Computed values

Q: What does HSE06 hybrid DFT give for Al3B2Sb5 (I-4m2) (-4.5% biaxial strain in the (001) plane, other dimensions held)?
A: The computed bandgap energy is 0.68 eV.

Task: estimate the DFT (PBEsol) result for MgK2SiSe4 (I-42m) (remark: doubtful: the cell is unstable against strain in DFT).
Answer: elastic stiffness c11 31.22 GPa, elastic stiffness c12 28.83 GPa, elastic stiffness c13 20.45 GPa, elastic stiffness c33 64.69 GPa and elastic stiffness c44 -17.59 GPa

Task: estimate the HSE06 hybrid DFT result for Rb2Li2HfTe4 (C2/m) (remark: doubtful: it includes the strain energy of another functional's geometry).
Answer: ΔEf -1.15 eV/atom

Task: estimate the DFT (PBEsol) result for 4H-ZnS (P63mc) (+2% uniaxial strain along [0001], other dimensions held) (remark: without LO-TO splitting).
Answer: highest-frequency Γ mode without LO–TO splitting 327 cm⁻¹
Measurements on unstrained ZnS (F-43m) find a highest zone-centre phonon of 277 cm⁻¹ (Raman scattering at room temperature).

Task: estimate the r2SCAN meta-GGA result for Ti3CoS6 (titanium cobalt sulfide) (R3, rhombohedral) (R3 ordering, 50% unlike pairs).
Answer: net spin moment 0.19 Bohr magnetons per atom
Experiment gives Ti3CoS6 (phase not stated) a saturation moment per atom of 0.05 μB (saturation moment, per intercalated metal atom).

Task: estimate the DFT (PBEsol) result for CsRbNbCl4Br2 (I-4m2, tetragonal) (+1.5% uniaxial strain parallel to [001]).
Answer: computed bandgap energy 0.00 eV

Task: estimate the DFT (PBEsol) result for Ni2Co3Ga intermetallic (Cmmm, orthorhombic).
Answer: volumetric mass density 9.213 g cm⁻³, average nearest-neighbor distance 2.425 Å, cell length a 3.455 Å, cell length b 10.49 Å, c lattice constant 3.619 Å and average nearest-neighbor distance at the 8-coordinate Ni site 2.460 Å

Q: What does HSE06 hybrid DFT give for Ca2Rh3Pt intermetallic (R-3m, rhombohedral) (P = 7.5 GPa)?
A: The computed bandgap energy is 0.00 eV.

Task: estimate the SCAN result for HgSn4Se5 (mercury tin selenide) (R-3m, rhombohedral).
Answer: computed bandgap energy 0.00 eV

Task: estimate the vdW-DF-C09 result for V2Zr3S3Se7 (P3m1, trigonal).
Answer: density of states within about 0.4 eV of the Fermi energy 0.463 states/eV per atom, near-EF spin polarization 63.84 % and max. atomic spin moment ms 1.274 μB

Q: What does WC give for Sc2PdAg (Fm-3m)?
A: The computed bandgap energy is 0.00 eV.

Task: estimate the CHGNet 0.3.0 (machine-learned potential) result for Ta2MoO8 (Cmm2) (remark: without LO-TO splitting).
Answer: highest-frequency Γ mode without LO–TO splitting 860 cm⁻¹

Task: estimate the r2SCAN meta-GGA result for Pb3Fe2O4Cl2 (I4/mmm, tetragonal).
Answer: ΔEf -1.21 eV/atom

Q: What does r2SCAN+D3(BJ) give for LaInS3 (lanthanum indium sulfide) (Cmc2_1, orthorhombic)?
A: The hole effective mass (harmonic mean over directions) is 0.867 m0 and the 50th-percentile optical transition energy is 5.869 eV.

Q: What does WC give for LaNiSb (lanthanum nickel antimonide) (P6_3/mmc, hexagonal) ((10-10) plane strained biaxially by +1.2%)?
A: The density of states within about 0.2 eV of the Fermi energy is 0.553 states/eV per atom.

Task: estimate the HSE06 hybrid DFT result for TlLi2BiCl6 (thallium lithium bismuth chloride) (R-3, rhombohedral) (P = 1 GPa).
Answer: computed smallest direct gap 4.135 eV and hole effective mass (harmonic mean over directions) 0.703 m0